DFT results

| Compound | Symmetry | System | Theory | Remark | Result | experiment |
|---|---|---|---|---|---|---|
| MgAcGeBr | R-3m | at 1 GPa | rVV10 | - | lowest q = 0 optical phonon frequency ν_opt (minus sign if imaginary) 37.14 cm^-1 | - |
| PtNi | R-3m | - | DFT (r2SCAN) | - | electronic DOS in a window of about ±0.2 eV centered on the Fermi energy 0.618 states/eV per atom; mean Fermi velocity ⟨v_F⟩ 5.454 10⁵ m/s; spin polarization near the Fermi level -42.61 %; highest spin magnetic moment among all atomic sites 0.984 Bohr magnetons | Ni0.5Pt0.5 (alloy, Fm-3m): ordered moment 0.28 μB (for Ni, magnetic diffuse neutron scattering) |
| Fr2NaGaCl5F | I4mm | - | DFT-PBEsol | - | polycrystalline transverse sound velocity 1.592 km/s; Θ_D (elastic) 177.9 K | - |
| PtV2S4Se2 | C2/m | - | BEEF-vdW | - | enthalpy of formation -0.6 eV/atom | - |
| V2Re | P-3m1 | - | DFT (r2SCAN) | - | atomic volume 14 Å³ per atom | - |
| Pd2Si | P-62m | - | AM05 | - | electronic DOS in a window of about ±0.2 eV centered on the Fermi energy 0.199 states/eV per atom | - |
| Na3HF2 | Immm | +1.6% [001] uniaxial strain | DFT (r2SCAN) | without LO-TO splitting | highest phonon wavenumber at q = 0 (without LO–TO splitting) 848 cm^-1 | - |
| LaAuZn2Sn | Imm2 | - | PBEsol+SOC | - | electronic DOS in a window of about ±0.2 eV centered on the Fermi energy 0.368 states/eV per atom | - |
| V3Nb3Pt2 | Pmm2 | - | MACE-MPA-0 (machine-learned potential) | - | G_H 76.47 GPa; VRH-averaged elastic modulus E 204.9 GPa; Poisson's ratio (Voigt–Reuss–Hill average) 0.340; longitudinal wave speed c_L in a polycrystal 5.415 km/s; polycrystalline transverse sound velocity 2.667 km/s; Θ_D (elastic) 354.8 K | - |
| Ca2Y2AgAuTe6 | Amm2 | biaxially strained by -1% in the (001) plane | DFT (r2SCAN) | - | strain energy per atom 1.417 meV/atom; mean in-plane stress σ_∥ (positive = tensile) -0.775 GPa | - |
| La2O2Se | I4/mmm | - | DFT (r2SCAN) | - | atomic volume 21 Å³ per atom | La2O2Se (P-3m1): volume 20.44 Å³/atom (diffraction) |
| AgIn | P21/m | - | hybrid DFT (HSE06) | - | computed E_gap 0.0 eV | - |
| NaYOsH6 | F-43m | at 8 GPa | hybrid DFT (HSE06) | - | computed E_gap 4.2 eV | - |
| HfW2TiSi4 | Pm | - | PBEsol+DMFT | - | highest long-lived on-site d-electron moment in the paramagnetic (PM) phase 0.027 Bohr magnetons; maximum equal-time d-shell moment 1.606 Bohr magnetons; quasiparticle mass enhancement factor m*/m_b 1.035 | - |
| Cu3Au-type Ni3In | - | - | HSEsol | - | computed E_gap 0.0 eV | Ni3In (P63/mmc): band gap 0 eV (a metal, no gap) |
| BaMg2O3 | Immm | at 4 GPa | GW (G0W0@r²SCAN) | - | computed E_gap 5.1 eV | - |
| Al5As4Sb | Imm2 | - | hybrid DFT (HSE06) | - | computed minimum vertical band gap 1.544 eV | - |
| NbWTiC3 | Cm | - | WC | - | electronic DOS in a window of about ±0.2 eV centered on the Fermi energy 0.646 states/eV per atom | - |
| InAl2P2As | I-4m2 | - | r²SCAN+D4 | - | hole effective mass (harmonic mean over directions) 0.285 m0 | - |
| Mg4P6As12S | I-43m | - | hybrid DFT (HSE06) | - | computed minimum vertical band gap 1.102 eV; hole effective mass (harmonic mean over directions) 0.678 m0 | - |
| LiIrSe2 | R-3m | biaxially strained by +1.5% in the (11-20) plane | revPBE0 | - | computed minimum vertical band gap 2.576 eV | - |
| Si4GeSn3 | P2 | - | HSE12s | - | lowest q = 0 optical phonon frequency ν_opt (minus sign if imaginary) 63.55 cm^-1 | - |
| RbBrCl2 | R-3m | - | hybrid DFT (HSE06) | - | bulk elastic modulus 10 GPa | - |
| InScZnO4 | R3m | - | DFT-PBEsol | - | bulk elastic modulus 157 GPa | - |